Calculations on a (0001)-oriented surface of alpha-Rh2O3 (9.3 Å film) with HSE06@PBE yield a calculated minimum direct band gap of 1.730 eV. Experiment gives bulk Rh2O3 (III, Pbca) a band gap of 1.2 eV. With HSE06@PBE, we obtain for the (110) surface of SnSiO4 [C2221] (10.2 Å film) a calculated minimum direct band gap of 4.581 eV. With DFT (PBE), we obtain for the (001) surface of rock-salt RbCl [Fm-3m] (10.0 Å film) a calculated minimum direct band gap of 4.684 eV. Experimentally, bulk RbCl (rocksalt, Fm-3m) has a band gap of 8.2 eV (80 K, direct, Γ15(3/2)-Γ1 interband threshold, optical absorption). With PBE+D3(BJ), we obtain for a free-standing 2D crystal of CaH2O2 [P-3m1, no. 164] (3 layers) a calculated minimum direct band gap of 3.731 eV. With DFT (PBE), we obtain for a (010)-oriented surface of BaGa2As2 [P21/c, no. 14] (5.1 Å film) a calculated minimum direct band gap of 0.962 eV. With HSE06@PBE, we obtain for a (0001) surface slab of LiNbO3 (about 9 Å thick) a calculated minimum direct band gap of 6.025 eV. Calculations on a (010)-oriented surface of Ge2BiSbTe5 [Cm, no. 8] (9.3 Å film) with DFT (PBEsol) (remark: doubtful: the gap is so narrow that the bands may be crossed or inverted) yield a calculated minimum direct band gap of 0.094 eV. Calculations on a free-standing 2D crystal of BiTeCl [P63mc, no. 186] (1 layer) with HSE06@PBE yield a calculated minimum direct band gap of 2.471 eV. As measured, BiTeCl (P63mc) has a band gap of 0.77 eV (an absorption edge that doping may raise slightly, at 5 K, by infrared transmission, on thin flakes). With hybrid DFT (HSE06), we obtain for a (11-20)-oriented surface of ordered PbSe0.5Te0.5 [R-3m, no. 166] (4.4 Å film) a calculated minimum direct band gap of 1.931 eV. As measured, bulk PbSe0.5Te0.5 (alloy, Fm-3m) has a band gap of 0.3 eV (300 K, optical gap). Calculations on a free-standing 2D crystal of SnO [Pnma, no. 62] (4 layers) with hybrid DFT (HSE06) yield a calculated minimum direct band gap of 3.050 eV. In the lab, bulk SnO (P4/nmm) shows a smallest direct gap of 2.27 eV. With GLLB-SC, we obtain for ordered In0.5Al0.5N [Pmc21, no. 26] a calculated minimum direct band gap of 2.412 eV. When In0.5Al0.5N (alloy, wurtzite, P63mc) is measured, the optical gap is 2.56 eV (film, sputtered on sapphire, degenerate n-type 10^20-10^21 cm-3, Burstein-Moss shifted). Calculations on a (100)-oriented surface of ordered HgSe0.8Te0.2 [I-4m2, no. 119] (6.6 Å film) with DFT (PBEsol) yield a calculated minimum direct band gap of 0.535 eV. With DFT (PBE), we obtain for a (100)-oriented surface of ordered Zr0.5Ti0.5O2 [Pmma, no. 51] (5.8 Å film) a calculated minimum direct band gap of 2.617 eV. In the lab, bulk Zr0.5Ti0.5O2 (alloy, Pbcn) shows a band gap of 3.65 eV (diffuse reflectance at room temperature). With HSE06@PBE, we obtain for a free-standing 2D crystal of WSSe [Cm, no. 8] (1 layer) a calculated minimum direct band gap of 2.360 eV. In the lab, WSSe (alloy, P63/mmc) shows an optical gap of 1.77 eV (1 layer, micro-photoluminescence peak). With hybrid DFT (HSE06), we obtain for a sheet of HfZr2TiS8 [Amm2] (1 layer) a calculated minimum direct band gap of 2.107 eV. With HSE06@PBE, we obtain for the (001) surface of GeSiO4 [P21] (14.0 Å film) a calculated minimum direct band gap of 4.603 eV. With revPBE, we obtain for a (010) surface slab of GaAl2As3 (about 12 Å thick ({110} on the underlying cubic axes), with Sb for the outermost As) a calculated minimum direct band gap of 0.996 eV. With r²SCANh, we obtain for a (11-20)-oriented surface of ordered Mg0.5Zn0.5S0.75Se0.25 [P3m1, no. 156] (5.9 Å film) a calculated minimum direct band gap of 3.775 eV. With RPBE, we obtain for rutile HfO2 a calculated minimum direct band gap of 3.980 eV. Measurements on HfO2 (phase not stated) find a smallest direct gap of 5.9 eV. With hybrid DFT (HSE06), we obtain for a (010)-oriented surface of In2AlAs2Sb [Imm2, no. 44] (8.6 Å film) a calculated minimum direct band gap of 1.367 eV. Calculations on a (11-20)-oriented surface of ordered Ga0.8Al0.2P [R3m, no. 160] (5.8 Å film) with DFT-LDA yield a calculated minimum direct band gap of 0.459 eV. With HSE06@PBE, we obtain for a sheet of WMoS2Te2 [Cm] (2 layers) a calculated minimum direct band gap of 0.861 eV. Calculations on a (110)-oriented surface of zinc-blende GaAs (22.0 Å film) with HSE06@PBE yield a calculated minimum direct band gap of 1.468 eV. Measurements on bulk GaAs (cubic, F-43m) find a band gap of 1.42 eV (direct). With hybrid DFT (HSE06), we obtain for TiSn2S3Se3 [R3, no. 146] a calculated minimum direct band gap of 1.289 eV. With DFT (r2SCAN), we obtain for a free-standing 2D crystal of WS3 [P4/ncc, no. 130] (2 layers) a calculated minimum direct band gap of 1.222 eV. Calculations on a sheet of orthorhombic GeS [Pnma] (3 layers) with PBE0@PBE yield a calculated minimum direct band gap of 2.656 eV. Experiment gives bulk GeS (Pnma) a smallest direct gap of 1.59 eV (single crystal, 295 K, photoreflectance). With HSEsol, we obtain for a (100)-oriented surface of TiWO5 [Pmn21, no. 31] (7.6 Å film) a calculated minimum direct band gap of 3.807 eV. With PBE0@PBE, we obtain for a free-standing 2D crystal of InSe [R3m, no. 160] (1 layer) a calculated minimum direct band gap of 3.122 eV. When bulk InSe (rhombohedral, R3m) is measured, the smallest direct gap is 1.35 eV. Calculations on a (11-20)-oriented surface of ZnGeN2 [R3m, no. 160] (8.1 Å film) with vdW-DF2 yield a calculated minimum direct band gap of 0.405 eV. Experiment gives bulk ZnGeN2 (Pna21) a band gap of 3.42 eV (powder). With DFT (r2SCAN), we obtain for a (001)-oriented surface of rock-salt YN (17.2 Å film) a calculated minimum direct band gap of 0.584 eV. In experiments on bulk YN (Fm-3m), the smallest direct gap is 1.45 eV (powder, optical absorption edge). With DFT (PBEsol), we obtain for the (001) surface of NaBiO2 [C2/c] (4.8 Å film) a calculated minimum direct band gap of 2.329 eV. With DFT-LDA, we obtain for the (010) surface of AgAlSSe [Cc] (8.2 Å film) a calculated minimum direct band gap of 1.858 eV.